cubic AlNiWTi [F-43m] / optPBE-vdW (remark: without LO-TO splitting) / top zone-centre optical mode 299 cm-1
hexagonal GeSb4Te7 [P-3m1] / DFT-LDA (remark: without LO-TO splitting) / top zone-centre optical mode 172 cm-1
trigonal ZnPb2I6 [P-31m], at the lattice parameters of Pb2CdI6 / rVV10 (remark: without LO-TO splitting) / top zone-centre optical mode 117 cm-1
Ta2CrIr [P4/mmm], at 8 GPa / hybrid DFT (HSE06) (remark: without LO-TO splitting) / top zone-centre optical mode 309 cm-1
orthorhombic WSnCu6Se4S4 [Imm2], +1.6% equibiaxial strain in (010) / DFT (PBEsol) (remark: without LO-TO splitting) / top zone-centre optical mode 424 cm-1
tetragonal Ga3La2Sr [P4/mmm] / DFT (PBEsol) (remark: without LO-TO splitting) / top zone-centre optical mode 135 cm-1
LaC2 [I4/mmm], on the lattice of EuC2 / DFT (r2SCAN) (remark: without LO-TO splitting) / top zone-centre optical mode 1698 cm-1
tetragonal CuCo4Nb3 [I4/mmm], at the lattice parameters of Nb3Ru4Cu / DFT (r2SCAN) (remark: without LO-TO splitting) / top zone-centre optical mode 202 cm-1
V2PtC [R3m] / hybrid DFT (HSE06) (remark: without LO-TO splitting) / top zone-centre optical mode 733 cm-1
hexagonal AlZrGe [P-62m] / PET-OMat-S (machine-learned potential) (remark: without LO-TO splitting) / top zone-centre optical mode 288 cm-1
monoclinic Li4RbCsI6 [C2/m] / DFT (PBEsol) (remark: without LO-TO splitting) / top zone-centre optical mode 296 cm-1
tetragonal MnHg2MgTe4 [P-4m2] / HISS (remark: not the ground state; without LO-TO splitting) / top zone-centre optical mode 271 cm-1
tetragonal ZnCdS2 [P-4m2], uniaxially strained by +1.6% along [001] / DFT (PBEsol) (remark: without LO-TO splitting) / top zone-centre optical mode 307 cm-1
hexagonal SnHgYb [P6_3mc], +2% biaxial strain parallel to (0001), zero out-of-plane strain / DFT (PBEsol) (remark: without LO-TO splitting) / top zone-centre optical mode 128 cm-1
Mg2SiS4 [I-42m] / DFT (PBEsol) (remark: without LO-TO splitting) / top zone-centre optical mode 532 cm-1
33R-SiC, -0.5% equibiaxial strain in (11-20) / DFT (PBEsol) (remark: without LO-TO splitting) / top zone-centre optical mode 954 cm-1; vs experimental value: unstrained SiC (3-layer polytype, F-43m): highest zone-centre phonon 795 cm⁻¹ (Raman)
cubic AlPtV [F-43m] / DFT (r2SCAN) (remark: without LO-TO splitting) / top zone-centre optical mode 307 cm-1
trigonal TlPbNaBr6 [P312] / DFT (PBEsol) (remark: without LO-TO splitting) / top zone-centre optical mode 142 cm-1
rhombohedral BN, 1.5 GPa / r2SCAN+rVV10 (remark: without LO-TO splitting) / top zone-centre optical mode 1371 cm-1; vs experimental value: BN (rhombohedral, ABC stacking, R3m) at ambient pressure: highest zone-centre phonon 1366 cm⁻¹ (powder, Raman spectroscopy)
tetragonal AuPt5 [P4/mmm] / hybrid DFT (HSE06) (remark: without LO-TO splitting) / top zone-centre optical mode 186 cm-1
orthorhombic PbHfGe2O8 [Cmmm] / DFT (r2SCAN) (remark: without LO-TO splitting) / top zone-centre optical mode 801 cm-1
Zn2HgSTe2 [Imm2] / MACE-MPA-0 (machine-learned potential) (remark: without LO-TO splitting) / top zone-centre optical mode 225 cm-1
orthorhombic Ti2PbSrO6 [Pmm2] / DFT (r2SCAN) (remark: without LO-TO splitting) / top zone-centre optical mode 723 cm-1
triclinic H2GaBr5 [P1] / r2SCAN+D3(BJ) (remark: without LO-TO splitting) / top zone-centre optical mode 2395 cm-1